According to HSE12, In3Al3Sb5As in P3m1 has a calculated direct gap Eg,dir of 0.659 eV. According to PBEsol, Ge in P43212, no. 96 ((001) biaxial strain, ε = +3%) has a V/N of 21.3 Å³ per atom. Measurements on unstrained Ge (P43212) find a volume of 20.45 Å³/atom (diffraction). At the r2SCAN+D3(BJ) level, VReS3Te in P3m1, no. 156 (remark: doubtful: a missing or small moment may come from starting with too little spin, or none) shows a wavenumber of the lowest-lying optical phonon at the Brillouin zone centre (negative if imaginary) of 37.08 cm⁻¹. According to r2SCAN, Ti2NbSi2 in P4/mbm, no. 127 (remark: without LO-TO splitting) has a maximum zone-center phonon frequency (no LO-TO splitting) of 463 cm⁻¹. According to vdW-DF-C09, In2Ga2N3Sb in R3m has an enthalpy of formation of -0.09 eV per atom. At the PBEsol+SOC level, Ba2IrAuN in P4/mmm, no. 123 shows a DOS within ~0.2 eV of EF of 0.402 states/eV per atom. According to r2SCAN, SiTe2 in I-42d, no. 122 has a bulk modulus of 18 GPa. At the PBEsol level, Pb3S2Se in Cmcm, no. 63 shows a Debye temperature derived from elastic moduli of 218.9 K. At the HISS level, CaAu2Ge2 in I4/mmm, no. 139 shows a wavenumber of the lowest-lying optical phonon at the Brillouin zone centre (negative if imaginary) of 30.46 cm⁻¹. At the HSE06 level, VNb2Pt in P42/mmc, no. 131 shows a DOS within ~0.2 eV of EF of 0.518 states/eV per atom, a degree of spin polarisation around EF of 7.12 % and a maximum local spin moment of 1.179 μ_B. According to PET-OMAD-S+D3(BJ) (machine-learned potential), SrB2Te4 in Cccm, no. 66 has an enthalpy of formation of -0.23 eV per atom. According to BEEF-vdW, BeZn2S2Te in Imm2, no. 44 has a V/N of 21.3 Å³ per atom. According to HSE06, LaIrP in I41md, no. 109 has a calculated band gap of 0.00 eV. As measured, it has a band gap of 0 eV (a metal, no gap). At the r2SCAN level, Ca3In2O6 in I4/mmm, no. 139 (pressurized to 6 GPa) shows a lattice constant a of 4.005 angstrom, a unit-cell parameter c of 18.94 angstrom, a theoretical density of 4.875 g cm⁻³, a mean nearest-neighbor separation of 2.092 angstrom and an average of the 5 shortest interatomic distances from the In site of 2.041 angstrom. According to r2SCAN, Ag3Ga in Pm-3m, no. 221 ((111) biaxial strain, ε = -1.6%) has a lattice constant a of 4.055 angstrom, a theoretical density of 9.801 g cm⁻³, a mean nearest-neighbor separation of 2.836 angstrom, a shortest bond length from Ga to its first coordination sphere of 2.836 angstrom, a distance from gallium to the furthest atom in its first coordination sphere of 2.899 angstrom and a lattice strain Δd/d0 of the (111) planes of 1.679 %. At the RPA@r2SCAN level, MoP in P-6m2 shows an enthalpy of formation of -0.67 eV per atom. According to PBEsol, Sr5MgN2Sb2 in I4/mmm has a Debye temperature derived from elastic moduli of 334.6 K. At the LDA level, AgHS in Aem2, no. 39 ((100) biaxial strain, ε = -1.5%) (remark: doubtful: it relaxed to a cell whose proportions differ from the given one's by over 8%) shows a wavenumber of the lowest-lying optical phonon at the Brillouin zone centre (negative if imaginary) of 52.56 cm⁻¹. According to HSE03+SOC, LaCu2Ag3 in P6/mmm, no. 191 has a calculated band gap of 0.00 eV. According to r2SCAN, GaAl3N4 in P3m1, no. 156 has a wavenumber of the lowest-lying optical phonon at the Brillouin zone centre (negative if imaginary) of 139.0 cm⁻¹, an average κL at room temperature of 161.1 W/mK, a lattice contribution to the thermal conductivity normal to the c axis at room temperature of 197.1 W/mK, a κL,c(300 K) of 89.09 W/mK and a κl,avg (300 K, no isotope scattering) of 167.4 W/mK. At the r2SCAN level, Mg2GeO4 in Imma, no. 74 (pressurized to 8 GPa) shows a distance from oxygen to the furthest atom in its first coordination sphere of 2.018 angstrom and a volume strain εV of -4.430 %. According to r2SCAN, MoGe in Cmcm, no. 63 (constrained to the MoSi lattice) has an electron-phonon resistivity at 300 K of 20.9 μΩ cm. According to r2SCAN+D3(BJ)-ATM, AlGa3O4 in C2, no. 5 has a V/N of 13.1 Å³ per atom. According to SCAN, GaAl2As2P in Cm, no. 8 has a V/N of 22.0 Å³ per atom.